Relaxed structures from a DFT study of As on Ga's site in GaN (P63mc)

They can include metastable forms and reference structures, such as a clean host or a free molecule. Learned potentials proposed many of the starting structures, and made any amorphous part.

A periodic cell (AsGa35N36), relaxed in r2SCAN with forces of up to 0.22 eV/Å left:
72
Lattice="9.5516 0 0 4.7758 8.2719 0 0 0 10.3689" pbc="T T T"
As 9.524 1.795 0.017
Ga 3.213 1.854 0.008
Ga 7.962 4.598 0.005
Ga 11.166 4.6 0.01
Ga 6.38 7.349 0.002
N 6.387 1.84 1.942
N 4.789 4.602 1.946
N 9.561 7.356 1.946
N 12.748 7.368 1.941
N 3.2 1.844 1.957
N 7.979 4.598 1.955
N 11.158 4.604 1.958
N 6.381 7.367 1.954
N 9.595 1.868 2.156
Ga 1.636 0.916 2.647
Ga 4.793 0.92 2.584
Ga 7.967 0.924 2.622
Ga 3.198 3.683 2.594
Ga 6.381 3.68 2.584
Ga 4.787 6.443 2.582
Ga 7.971 6.439 2.589
Ga 11.156 6.445 2.584
Ga 9.571 3.718 2.651
N 4.785 0.92 4.532
N 3.198 3.684 4.543
N 6.379 3.687 4.534
N 4.791 6.437 4.532
N 7.969 6.438 4.541
N 11.151 6.438 4.533
N 1.62 0.916 4.588
N 7.961 0.919 4.566
N 9.564 3.702 4.593
Ga 3.208 1.849 5.19
Ga 6.366 1.849 5.168
Ga 9.563 1.844 5.176
Ga 4.788 4.602 5.182
Ga 7.962 4.606 5.193
Ga 11.165 4.609 5.194
Ga 6.379 7.348 5.191
Ga 12.745 7.345 5.168
Ga 9.561 7.357 5.18
N 3.19 1.847 7.133
N 9.541 1.825 7.14
N 6.343 1.851 7.104
N 4.781 4.596 7.136
N 7.956 4.595 7.143
N 11.153 4.59 7.139
N 6.37 7.342 7.139
N 9.553 7.35 7.133
N 12.736 7.321 7.106
Ga 1.603 0.916 7.74
Ga 7.916 0.892 7.705
Ga 9.555 3.674 7.746
Ga 4.775 0.917 7.775
Ga 3.192 3.678 7.777
Ga 6.368 3.672 7.772
Ga 4.775 6.433 7.772
Ga 7.963 6.432 7.781
Ga 11.143 6.429 7.776
N 7.769 0.816 9.607
N 1.674 0.91 9.691
N 4.755 0.912 9.722
N 3.2 3.684 9.732
N 6.376 3.673 9.728
N 9.577 3.712 9.705
N 4.779 6.446 9.728
N 7.961 6.426 9.733
N 11.128 6.409 9.725
Ga 6.334 1.829 10.354
Ga 4.79 4.606 10.365
Ga 12.71 7.332 10.352
Ga 9.555 7.352 10.362
